DFT results

r2SCAN run on Sc2Ni9Al intermetallic (P4/mmm, No. 123) finished: log moment slope with log volume = 1.12, hydrostatic bulk modulus = 173 GPa
r2SCAN run on magnesium hafnium platinum silicide (MgHfPt4Si2) (Amm2, No. 38) finished: resistivity times mean free path along worst axis = 47.6 ×10⁻¹⁶ Ω m²
r2SCAN run on Ba2Ga (Pnma) finished: electrons per atom (filled shells, Ba 5p) = 6.0, band centre from the Fermi level (filled shells, Ba 5p) = -14.15 eV, electrons per atom (filled shells, Ga 4s) = 1.7, band centre from the Fermi level (filled shells, Ga 4s) = -5.31 eV, electrons per atom (filled shells, Ga 4p) = 3.3, band centre from the Fermi level (filled shells, Ga 4p) = -0.66 eV
r2SCAN run on Mn3RhPt4 (Cmmm) finished: site moments (Rh) = 0.41 μB
r2SCAN run on Sc4CuGa intermetallic (Cm, No. 8) finished: mean Bader basin volume (Sc) = 16.8 Å³, mean Bader basin volume (Cu) = 27.5 Å³, mean Bader basin volume (Ga) = 29.8 Å³
r2SCAN run on Y2NS (P63/mmc) finished: electrons per atom (filled shells, Y 4d) = 1.7, band centre from the Fermi level (filled shells, Y 4d) = -3.41 eV, electrons per atom (filled shells, N 2p) = 4.1, band centre from the Fermi level (filled shells, N 2p) = -3.81 eV, electrons per atom (filled shells, S 3p) = 4.7, band centre from the Fermi level (filled shells, S 3p) = -4.68 eV
r2SCAN+rVV10 run on US2Cl2 (C2/m, No. 12) finished: volume = 26.6 Å³/atom
r2SCAN+U run on K3AgCu2F9 (P-1) finished: energy above hull = 20 meV/atom, density = 4.11 g/cm³
r2SCAN run on BaCu2Ga2 intermetallic (I4/mmm, No. 139) finished: mean Bader basin volume (Ba) = 27.5 Å³, mean Bader basin volume (Cu) = 17.7 Å³, mean Bader basin volume (Ga) = 22.5 Å³
r2SCAN+U run on bismuth chromium oxide (BiCrO3) (R3c, No. 161) finished: volume = 12.0 Å³/atom [experiment: BiCrO3 (C2/c): volume = 11.77 Å³/atom (80 K, diffraction)]
r2SCAN run on Sc3AsTe (P21/m) finished: mean Bader basin volume (Sc) = 14.6 Å³, mean Bader basin volume (As) = 31.8 Å³, mean Bader basin volume (Te) = 38.0 Å³
r2SCAN run on magnesium rhenium hydride (Mg3ReH7) (P6_3/mmc, No. 194) finished: r2SCAN gap without the coupling = 3.01 eV
r2SCAN run on Y4RuAg intermetallic (F-43m, No. 216) finished: unscreened plasma energy of free electrons = 1.29 eV, lowest plasmon = 11.71 eV, sunlight absorbed by an opaque piece = 42 %, daylight through a 10 nm film = 18 %, mean interband ε2 from 800 to 2500 nm = 35
r2SCAN run on titanium tantalum boride (TiTa3B4) (Pmm2, No. 25) (remark: metallic, and in good metals electrons carry most of the heat) finished: bulk over shear modulus = 1.26, longitudinal sound speed = 6.95 km/s, transverse sound speed = 4.32 km/s, mean sound speed = 4.76 km/s, Debye temperature = 637 K, minimum lattice thermal conductivity = 1.7 W/(m K)
r2SCAN run on Ti2MoPt intermetallic (Fm-3m, No. 225) finished: permittivity at 633 nm (ε1) = 18, permittivity at 633 nm (ε2) = 34
r2SCAN run on strontium nickel rhodium antimonide (Sr2NiRh4Sb3) (P-4m2, No. 115) finished: states at Fermi level with spin-orbit coupling = 0.60 per eV per atom
r2SCAN+rVV10 shifted to the HSE06 gap run on C12H8N2NaO8P (P-1) finished: refractive index at long wavelengths = 1.84, electronic permittivity = 3.40, refractive index at 589 nm = 1.94, birefringence at long wavelengths = 0.603, birefringence at 589 nm = 0.772, onset of direct absorption at 1 per μm = 3.54 eV
r2SCAN run on thulium nickel arsenide (TmNi4As2) (P4_2/mnm, No. 136) finished: quadrupole coupling size (As) = 46.8 MHz, highest NQR line (As) = 25.1 MHz
r2SCAN+U+rVV10 run on NH6VP2O6 (Cmc2_1, No. 36) finished: electron mass (along a) = 6.7 m_e
r2SCAN run on barium palladium protactinium oxide (Ba3Pd2PaO9) (P-3m1, No. 164) finished: formation energy = -2.39 eV/atom
r2SCAN run on V5B2As (I4/mcm, No. 140) finished: quadrupole coupling size (As) = 42.3 MHz, highest NQR line (As) = 21.1 MHz
r2SCAN run on calcium palladium antimonide (Ca5Pd2Sb) (I4/mcm, No. 140) finished: mean Bader basin volume (Ca) = 16.8 Å³, mean Bader basin volume (Pd) = 40.7 Å³, mean Bader basin volume (Sb) = 57.6 Å³
HSE06 run on Na5Ni2C2O14P2 (Pm, No. 6) finished: calculated least direct gap = 1.23 eV
r2SCAN run on HfVW (Imma) finished: quadrupole coupling size (V) = 2.15 MHz, highest NQR line (V) = 0.461 MHz, field gradient Vzz (W) = 9.41 ×10²¹ V/m², field gradient's asymmetry (W) = 0.21